DFT results

compound & space group & system & measured & functional & remark & result \\
\hline
TiTc3O12 & Im-3m & - & - & PBEsol+DMFT at 600 K, paramagnetic & - & DMFT mass enhancement 1/Z 1.08; γ$_{DMFT}$ per f.u. 8.4 mJ/(mol K²); largest single-axis instantaneous local moment from dynamical mean-field theory 1.66 μB; max. long-lived local moment m$_{z}$ (DMFT, PM phase) 0.05 μB; band gap of the paramagnetic state from DMFT 0.0 eV \\
Zr$_{3}$TaMo$_{2}$B$_{2}$CN$_{3}$ & Amm2, no. 38 & - & - & r²SCAN & - & incompressibility 291 GPa \\
LuSc$_{3}$C$_{3}$ & R3c, no. 161 & - & - & PBEsol & - & magnetic moment 0.00 μ_B/atom \\
Fe6Ta4O19 & P-31m & - & - & r²SCAN & - & site magnetic moment (max.) 3.66 μB; net magnetization 0.00 T; E(lowest non-FM order) − E(FM) -310 meV per magnetic atom \\
Ag(BF4)F & P4/n & - & - & r2SCANh & - & calculated minimum vertical gap between the valence and conduction bands 2.27 eV; calculated density 4.02 g/cc; E$_{compound}$ − E$_{competing}$ phases -48 meV/atom \\
MgVCrCuZnSn & Cmcm, no. 63 & - & - & r²SCAN & - & enthalpy of formation -0.05 eV per atom \\
La2FeRhTe6 & P-3m1 & - & - & r2SCAN+rVV10 & - & calculated density 6.63 g/cc; E$_{compound}$ − E$_{competing}$ phases 312 meV/atom; cohesive energy 4.24 eV per atom; electronic density of states at the Fermi level N(E$_{F}$) 0.28 per eV per atom \\
Ag$_{4}$RuO$_{5}$ & P$\bar{1}$, no. 2 & - & - & HSE06 & - & cell volume per atom 14.4 Å3/atom \\
BaFe12O19 & P63mc & - & BaFe12O19 (P63/mmc): ordered moment = 4.27 μB (single crystal, for Fe, 4 K, single-crystal neutron diffraction); BaFe12O19 (hexagonal, P63/mmc): saturation magnetisation = 0.478 T & HSE06 & the magnetic order is undecided & site magnetic moment (max.) 3.99 μB; net magnetization 0.67 T; E(lowest non-FM order) − E(FM) -221 meV per magnetic atom \\
Mn$_{3}$C$_{6}$N$_{8}$S$_{3}$ & P$\bar{6}$, no. 174 & - & - & r2SCAN+U+rVV10 & the magnetic order is undecided & magnetic moment 0.25 μ_B/atom \\
Ca$_{2}$Hf$_{5}$O$_{12}$ & P$\bar{1}$, no. 2 & - & - & r²SCAN & - & calculated minimum vertical gap between the valence and conduction bands 5.05 eV \\
Ni$_{3}$HfO$_{5}$ & P2$_{1}$/c, no. 14 & - & - & r2SCAN+U & - & cell volume per atom 10.6 Å3/atom \\
Li5CaF7 & Cmcm & - & - & r²SCAN & - & magnetic moment 0.00 μ_B/atom \\
Co$_{2}$B & I4/mcm, no. 140 & (111) face & - & r²SCAN & - & surface formation energy 2.87 J/m^2 \\
MgNiAl$_{2}$O$_{6}$ & R$\bar{3}$, no. 148 & - & - & r²SCAN & - & cell volume per atom 8.8 Å3/atom \\
Rb$_{2}$SrBeH$_{6}$ & Cmc2$_{1}$, no. 36 & - & - & r²SCAN & - & cell volume per atom 18.3 Å3/atom \\
ZnTa$_{2}$N$_{4}$ & P2$_{1}$2$_{1}$2$_{1}$, no. 19 & - & - & r²SCAN & - & cell volume per atom 11.9 Å3/atom \\
SbAs & R$\bar{3}$m, no. 166 & (0001) face & - & r2SCAN+D4 & - & surface formation energy 0.24 J/m^2 \\
Ga$_{3}$VO$_{7}$ & C2, no. 5 & - & - & r²SCAN & - & incompressibility 143 GPa \\
Hf$_{2}$ZrN$_{4}$ & C2/m, no. 12 & - & - & r²SCAN & - & enthalpy of formation -1.84 eV per atom \\
MgB$_{2}$C$_{3}$ & C2/c, no. 15 & - & - & r²SCAN & - & magnetic moment 0.00 μ_B/atom \\
CrHfTiO$_{7}$ & P$\bar{1}$, no. 2 & - & - & r2SCAN+rVV10 & - & enthalpy of formation -2.77 eV per atom \\
Cu$_{2}$AgP$_{2}$ & R$\bar{3}$m, no. 166 & - & - & r2SCAN+rVV10 & - & cell volume per atom 15.8 Å3/atom \\
Er$_{2}$Mo$_{4}$Mn$_{3}$B$_{6}$ & R$\bar{3}$m, no. 166 & - & - & r²SCAN & - & incompressibility 150 GPa \\